Calculated properties

Formula  Symmetry  Functional  Result  measured
P2O2Cl2F2  P21/m, monoclinic  r²SCAN+D4  density 2.16 g/cm³; energy above competing phases 65 meV/atom  -
Mg2Pt2Zn  I4/mmm, tetragonal  r²SCAN  energy of formation -0.6 eV/atom  -
Cs2Hf4O9  R-3m, rhombohedral  GGA-PBE  density 7.82 g/cm³; energy above competing phases 97 meV/atom; cohesive energy 6.64 eV/atom  -
Tl2PbZrSe4  C2/c  r²SCAN  net moment 0.0 μB/atom  -
CsSnI3  Pnma, orthorhombic  a learned potential, on a structure that the potential relaxed and DFT didn't  volume by a learned potential, on a structure that it relaxed and DFT didn't 44.47 Å³ per atom; formation energy by a learned potential, on a structure that it relaxed and DFT didn't -1.001 eV per atom; energy above rivals by a learned potential, on a structure that it relaxed and DFT didn't 69 meV per atom  volume 43.59 Å³/atom (300 K, diffraction)
Ti3As2Se  P63/mmc, hexagonal  r²SCAN  energy of formation -1.1 eV/atom  -
Pt2ZnAl  P4/mmm, tetragonal  r²SCAN  volume 14 Å³/atom  -
TiIrAl  Pnma  r²SCAN  net moment 0.0 μB/atom  -
Fe2CoGe  P4/nmm, tetragonal  r²SCAN  largest atomic moment 2.84 μB; magnetisation 1.54 T; size of the spin polarisation at Fermi level 31 %; lead of parallel spins over the best other order 110 meV per magnetic atom  Fe2CoGe (F-43m): saturation moment per atom 1.35 μB (polycrystal, 5 K, SQUID magnetometry at 5 T)
LaCo  R-3m, rhombohedral  r²SCAN  energy of formation 0.0 eV/atom  -
CsBaTe2  C2/m, monoclinic  HSEsol  volume 48 Å³/atom  -
SrMn2SiP  P4/mmm, tetragonal  r²SCAN  largest atomic moment 3.58 μB; magnetisation 0.00 T; size of the spin polarisation at Fermi level 0.0 %; lead of parallel spins over the best other order -263 meV per magnetic atom  -
Li6GeO  R-3m, rhombohedral  r²SCAN  energy of formation -0.9 eV/atom  -
CrNbI6  P-31m, trigonal  r²SCAN+rVV10  volume 36 Å³/atom  -
RbMg2Mn2As3  P4mm, tetragonal  r²SCAN  largest atomic moment 4.07 μB; magnetisation 0.00 T; lead of parallel spins over the best other order -341 meV per magnetic atom  -
V2CrReB4  Pmm2, orthorhombic  GGA-PBE  energy of formation -0.6 eV/atom  -
La2PtSi2  Cm, monoclinic  r²SCAN  volume 24 Å³/atom  -
NaFeNbO4  Cm  r²SCAN+U  density 4.05 g/cm³; energy above competing phases 99 meV/atom  -
K2NaReH6  Fm-3m, cubic  r²SCAN+rVV10  largest atomic moment 0.70 μB; magnetisation 0.00 T; lead of parallel spins over the best other order -152 meV per magnetic atom  -
CrMnGaC  R3m, rhombohedral  GGA-PBE  largest atomic moment 1.73 μB; magnetisation 0.51 T; size of the spin polarisation at Fermi level 100 %; lead of parallel spins over the best other order 42 meV per magnetic atom  -
YFe6Al6  Immm, orthorhombic  r²SCAN  energy of formation -0.3 eV/atom  -
KMn3O6  P2/m, monoclinic  r²SCAN+U  volume 13 Å³/atom  -
NaPbBrF2  I4mm  r²SCAN+rVV10  volume 19 Å³/atom  -
Gd(NO3)(OH)2  P21, monoclinic  r²SCAN+rVV10  density 4.77 g/cm³; energy above competing phases -48 meV/atom; cohesive energy 4.77 eV/atom  -
AuIn2  C2/m, monoclinic  GGA-PBE  volume 24 Å³/atom  AuIn2 (Fm-3m): volume 22.91 Å³/atom (diffraction)
Rb2Li2SnO4  C2/m, monoclinic  HSE  volume 14 Å³/atom  -
natroxalate (Na2C2O4)  -  r²SCAN+rVV10  shear modulus 20 GPa; Young's modulus 53 GPa  -
LuIn3  Pm-3m  r²SCAN  volume 24 Å³/atom  volume 23.59 Å³/atom (diffraction)
Rb2KLuBr6  P21/c, monoclinic  r²SCAN+rVV10  volume 36 Å³/atom  -
KMgP  P213  r²SCANh  net moment 0.0 μB/atom  -
LiSbB2O6  R-3, rhombohedral  a learned potential, which relaxed it where DFT didn't  volume, as a learned potential alone relaxes it 9.34 Å³ per atom; formation energy, as a learned potential alone relaxes it -2.329 eV per atom; energy above rivals, as a learned potential alone relaxes it 8 meV per atom  -
CeCu2Si2  I4/mmm, tetragonal  GGA-PBE  energy of formation -0.6 eV/atom  -